Computed values

When Hf8CoPd3 (P4/mmm) is calculated with r²SCAN, the net magnetization is 0.00 μB per atom.
When YbPd2 (No. 227) is calculated with TPSS, the average DOS within approximately ±0.2 eV of the Fermi level is 0.623 states/eV per atom.
We ran HSE06+D3(BJ) on HfZr2S3Se3 (No. 8) (biaxially strained by -0.8% in the (001) plane) and found that its calculated energy gap is 1.21 eV.
We ran ωB97X on Bi3SbSe3 (No. 11) and found that its calculated minimum vertical band gap is 4.265 eV.
We ran PBEsol+U on LuCr2AlO6 (No. 146) and found that its net magnetization is 0.60 μB per atom.
We ran vdW-DF-cx on Mo3Co2Cu3 (No. 155) and found that its calculated energy gap is 0.00 eV.
When LiCrTe2 (No. 164) (FM configuration) is calculated with GGA-PBEsol, the lattice parameter a is 3.987 Å, the unit cell dimension c is 6.450 Å, the crystallographic density Dx is 5.877 g/cc and the avg. NN distance rNN is 2.767 Å. Experiment gives LiCrTe2 (P-3m1) a = 3.965, c = 6.545 Å (1.8 K, neutron powder diffraction).
When L12 PtNi3 (Pm-3m) is calculated with r²SCAN, the net magnetization is 0.70 μB per atom. In experiments on it, the saturation moment per atom is 0.415 μB (Cu3Au type, 0 K, ordered state).
When CoPd2CuSn4 (No. 156) (using the CoAu2CuSn4 cell parameters) is calculated with AM05, the average DOS within approximately ±0.2 eV of the Fermi level is 0.624 states/eV per atom.
We ran GGA-PBEsol on FePt3 (P4/mmm) (remark: not the ground state; doubtful) and found that its spin-orbit-induced magnetic anisotropy energy (positive for an easy axis) is 0.828 meV atom⁻¹ and its K_MCA (> 0 for an easy axis) is 9.348 MJ/m³. Measurements on FePt3 (chemically disordered, Fm-3m) find a magnetic anisotropy constant of 0.006 MJ/m³ (film, uniaxial Ku, disordered by ion irradiation).
When TaCr2InB4 (No. 47) is calculated with HSE, the calculated energy gap is 0.00 eV.
When BeZrIrAl (No. 131) is calculated with r²SCAN, the crystallographic density Dx is 8.738 g/cc and the avg. NN distance rNN is 2.709 Å.
When HfZr2Pt2NiAl3 (No. 8) is calculated with SevenNet-l3i5 (machine-learned potential) (remark: doubtful: the cells may differ in a second way, such as a distortion that only some of them made, so their differences needn't come from the stated change), the ΔE relative to the Amm2 configuration is -7.103 meV atom⁻¹.
We ran GGA-PBEsol on MgCuP (No. 129) and found that its lowest optical phonon frequency at Γ (imaginary shown as negative) is 124.8 cm⁻¹.
When Rb2Cd2AsBi (P4mm) is calculated with PET-MAD-S 1.6 (machine-learned potential), the mean atomic volume is 32.7 Å^3/atom.
We ran GGA-PBEsol on rock-salt ScP (Fm-3m) and found that its average DOS within approximately ±0.2 eV of the Fermi level is 0.132 states/eV per atom and its energy relative to the NiAs-type phase is -124.6 meV atom⁻¹.
When Ag2S3 (R-3m) is calculated with LDA, the average DOS within approximately ±0.2 eV of the Fermi level is 0.466 states/eV per atom.
We ran GGA-PBEsol on LiZrIrSi (No. 216) and found that its heat of formation is -0.84 eV/atom.
When CV2 (No. 164) (+2.4% [0001] uniaxial strain) is calculated with PBEsol+DMFT, the largest lasting magnetic moment of any d shell in the paramagnetic regime is 0.137 μB, the maximum instantaneous local moment of a d shell is 1.775 μB and the mass enhancement factor is 1.214.
We ran r²SCAN on BaIrCu2 (No. 166) and found that its heat of formation is -0.09 eV/atom.
When Co2FeAl (No. 225) is calculated with HSE, the net magnetization is 1.25 μB per atom. In experiments on Co2FeAl (Fm-3m), the saturation moment per atom is 1.317 μB.
When SrZnIn (No. 12) (using the CaZnIn cell parameters) is calculated with SOGGA, the calculated energy gap is 0.00 eV.
When MnRu2Sb (No. 225) is calculated with GGA-PBEsol, the average DOS within approximately ±0.2 eV of the Fermi level is 0.652 states/eV per atom, the mean Fermi speed is 2.788 10⁵ m/s, the spin polarisation near the Fermi level is 95.26 %, the maximum spin magnetic moment on a single atom is 3.429 μB, the spin-orbit-induced magnetic anisotropy energy (positive for an easy axis) is 0.000 meV atom⁻¹ and the K_MCA (> 0 for an easy axis) is 0.000 MJ/m³. Experimentally, it has an ordered moment of 4.4 μB (for Mn, neutron diffraction).
When Rb2AgCuTe2 (No. 187) (using the K2AgCuTe2 cell parameters) is calculated with HSE, the electron effective mass is 0.14 m0.
We ran r²SCAN on In3Al2P2Sb3 (No. 160) (+1.2% [1-100] uniaxial strain) and found that its lattice parameter a is 4.381 Å, its unit cell dimension c is 53.05 Å, its crystallographic density Dx is 4.702 g/cc, its avg. NN distance rNN is 2.589 Å, its smallest first-neighbour distance of aluminum is 2.362 Å and its largest Al–ligand distance in the first coordination shell is 2.679 Å.
We ran HSE on BeTe (F-43m) (+1.2% uniaxial strain along [110]) and found that its mean atomic volume is 22.5 Å^3/atom.
When C2H6Hg (P21/c) (+2.25% shear strain between [001] and [010]) is calculated with HSE06+BSE, the binding energy of the lowest zero-momentum exciton is 1.332 eV, the photon energy of the first optically allowed exciton resonance is 4.538 eV and the 589 nm refractive index with excitonic contributions included is 1.899.
We ran GFN1-xTB (tight binding) on TaNb6 (No. 139) and found that its bulk modulus B0 is 110 GPa.
When Ta4BC (No. 127) is calculated with SG4, the average DOS within approximately ±0.4 eV of the Fermi level is 0.452 states/eV per atom.
When CI3F3Si (No. 12) is calculated with r2SCAN+D3(BJ), the mean atomic volume is 28.5 Å^3/atom.
We ran SCAN+rVV10 on Rh2Pt7 (No. 69) (using the Co2Pt7 cell parameters) and found that its average DOS within approximately ±0.2 eV of the Fermi level is 1.665 states/eV per atom.
We ran GGA-PBEsol on CoNi2Pd (No. 123) (using the CoPt2Pd cell parameters) and found that its element-resolved orbital moment for the most magnetic element is 0.105 μB.